Calculated properties

HfN<sub>8</sub>Si<sub>5</sub> (space group I-4) / GFN1-xTB (tight binding) (remark: doubtful: the cell is unstable against strain in DFT) / shear modulus (Hill average): 66.25 GPa / Young's modulus (Hill average): 178.0 GPa / elastic constant C11: 252.6 GPa / elastic constant C12: 170.4 GPa / elastic constant C13: 152.8 GPa / elastic constant C33: 246.6 GPa
SiSn (space group C2/c), +1% biaxial strain in the (001) plane, other dimensions held / MACE-MPA-0 (machine-learned potential) / lowest optical phonon at the zone centre (negative if imaginary): 60.96 cm⁻¹
ordered Sn<sub>0.5</sub>Ge<sub>0.5</sub>SSe, isolated sheet / HSE06@PBE / theoretical band gap: 0.91 eV
rock-salt vanadium nitride (space group Fm-3m) / revPBE (remark: doubtful: the cell's symmetry or starting geometry may have kept it from a lower structure) / bulk modulus: 303 GPa; vs experiment: VN (B1, Fm-3m): bulk modulus 268 GPa (film on MgO substrate, may not reflect bulk value)
α-germanium selenide (space group Pnma), under biaxial strain of -3% in the (100) plane / rev-vdW-DF2 / lattice constant a: 11.16 Å / lattice constant b: 3.781 Å / lattice constant c: 4.241 Å / density: 5.626 g/cm³ / mean distance to the nearest neighbour: 2.584 Å / shortest distance from Ge to its first shell of neighbours: 2.584 Å; vs experiment: GeSe (orthorhombic layered, Pnma): a = 4.44, b = 3.86, c = 10.81 Å (on the paper's own axes); unstrained GeSe (orthorhombic, Pnma): density 5.6 g/cm³ (298 K)
SSeSn (space group P2/m) / optB88-vdW / theoretical smallest direct gap: 0.749 eV
Ge7C (space group P3m1) / PBEsol / formation energy: 0.34 eV per atom
rock-salt aluminum arsenide / GFN1-xTB (tight binding) / volume: 16.6 Å³ per atom; vs experiment: AlAs (F-43m): volume 22.67 Å³/atom (diffraction)
ordered Sc<sub>0.6</sub>Ga<sub>0.4</sub>N (space group C2/m) / PBEsol / hole mass (harmonic mean over directions): 0.465 m_e
InN<sub>3</sub>Sc<sub>2</sub> (space group P-3m1) / RPBE / theoretical band gap: 0.59 eV
B20 nickel monosilicide (space group P2<sub>1</sub>3) / r²SCAN / volume: 11.1 Å³ per atom; vs experiment: NiSi (Pnma): volume 12.10 Å³/atom (diffraction)
KNi<sub>8</sub>Sn<sub>3</sub>Sr<sub>2</sub> (space group Pnnm) / PBE / volume: 19.8 Å³ per atom